Computed values

At the vdW-DF-cx level, WMo2SnSe8 (space group P-6m2) shows a D(E) averaged from about 0.4 eV below to about 0.4 eV above EF of 0.197 states/eV per atom.
At the DFT (PBEsol) level, SrZrO3 (space group Pm-3m) (on the lattice of SrRuO3) shows a calculated lowest direct band-gap energy E_dir of 3.434 eV.
According to Stillinger-Weber (force field), Zn2SSe (space group P3m1) (remark: without LO-TO splitting) has a highest phonon wavenumber at q = 0 (without LO–TO splitting) of 446 cm⁻¹.
At the DFT (PBE) level, EuSe (space group Fm-3m) (remark: doubtful) shows a D(E) averaged from about 0.2 eV below to about 0.2 eV above EF of 0.084 states/eV per atom and an electron spin polarization in an energy window around EF of 95.86 %.
According to bond-order (force field), Cd4SeTe3 (space group P3m1) (+1% biaxial strain in the (0001) plane) (remark: without LO-TO splitting) has a highest phonon wavenumber at q = 0 (without LO–TO splitting) of 206 cm⁻¹.
At the DFT (PBE) level, a sheet of GeSb2Te4 (+2% biaxial strain in its plane) (remark: doubtful) shows an ionization potential (IP) of 4.68 eV.
According to DFT (PBE), Si2CGe (space group P-4m2) ((001) in-plane biaxial strain of +1%) has a lattice constant a of 3.492 angstrom, a lattice constant c of 5.110 angstrom, a density of 3.753 g/cc, an avg. NN distance rNN of 2.094 angstrom, a minimum first-shell distance around Si of 2.012 angstrom and a longest center-to-vertex distance in the Si coordination polyhedron of 2.012 angstrom.
At the DFT (PBEsol) level, Y2PdInSn4 (space group P4/mmm) shows a lattice constant a of 4.594 angstrom, a lattice constant c of 8.639 angstrom, a density of 7.959 g/cc and an avg. NN distance rNN of 3.108 angstrom.
According to AM05, CaPbC2O6 (space group R-3) (remark: doubtful) has a reciprocal of the direction-averaged inverse hole effective mass of 2.897 m₀.
According to r2SCAN meta-GGA, ordered Ga1.5Al0.5O3 (space group R3) has a reciprocal of the direction-averaged inverse hole effective mass of 1.464 m₀.
According to PET-MAD-S 1.6 (machine-learned potential), TiMo (space group Cmmm) has a total-energy difference E − E_Cmme of -61.15 meV per atom.
At the MACE-MPA-0 (machine-learned potential) level, MnVC2 (space group P-6m2) (uniaxial [0001] strain of -3%) shows an E_strain of 10.36 meV per atom and a uniaxial stress (+ tensile, − compressive) of -12.99 GPa.
At the GFN1-xTB (tight binding) level, In3Ga2AlN6 (space group P3m1) (uniaxial [11-20] strain of -1.5%) shows an E_strain of 1.040 meV per atom and a uniaxial stress (+ tensile, − compressive) of -1.516 GPa.
At the r2SCAN meta-GGA level, GaTaCSn (space group P3m1) (at 1.5 GPa) shows a D(E) averaged from about 0.2 eV below to about 0.2 eV above EF of 0.458 states/eV per atom.
At the DFT (PBEsol) level, B3P2As (space group P3m1) shows a volume of 12.2 Å³/atom.
According to DFT (PBEsol), CSi3O8 (space group C2) has a formation energy from the elements of -2.37 eV/atom.
At the DFT (PBE) level, ordered HfVSi1.5Ge0.5 (space group Pm) ((001) in-plane biaxial strain of +2.4%) shows a volume of 16.1 Å³/atom.
At the DFT (PBEsol) level, NbCo2 (space group Fd-3m) ((111) in-plane biaxial strain of +1%) shows a D(E) averaged from about 0.2 eV below to about 0.2 eV above EF of 1.586 states/eV per atom, an E_strain of 3.573 meV per atom and an average in-plane normal stress (+ tensile, − compressive) of 4.848 GPa.
At the r2SCAN meta-GGA level, FeZnO2 (space group C2/m) (remark: not the ground state; doubtful: it includes the strain energy of another functional's geometry) shows a formation energy from the elements of -1.35 eV/atom.
At the Stillinger-Weber (force field) level, ordered ZnS0.5Te0.5 (space group P3m1) ((11-20) in-plane biaxial strain of -0.75%) (remark: without LO-TO splitting) shows a highest phonon wavenumber at q = 0 (without LO–TO splitting) of 423 cm⁻¹.
At the rigid-ion Morse (force field) level, cubic BaTiO3 (space group Pm-3m) (+0.75% shear strain between [110] and [001]) (remark: without LO-TO splitting) shows a highest phonon wavenumber at q = 0 (without LO–TO splitting) of 647 cm⁻¹. In experiments on unstrained BaTiO3 (P4mm), the highest zone-centre phonon is 515 cm⁻¹ (single crystal, Raman).
According to WC, ordered Sc0.6Ga0.4N (space group C2/m) ((001) in-plane biaxial strain of -1.5%) has a calculated electronic band gap of 1.03 eV.
At the DFT (PBEsol) level, AgCd2AlTe4 (space group Pm) shows a volume of 32.1 Å³/atom.
According to r2SCAN meta-GGA, Nb2MoSi6 (space group C222) ((001) in-plane biaxial strain of -2.25%) has a longest center-to-vertex distance in the Nb coordination polyhedron of 2.722 angstrom and a (001) out-of-plane strain of 1.108 %.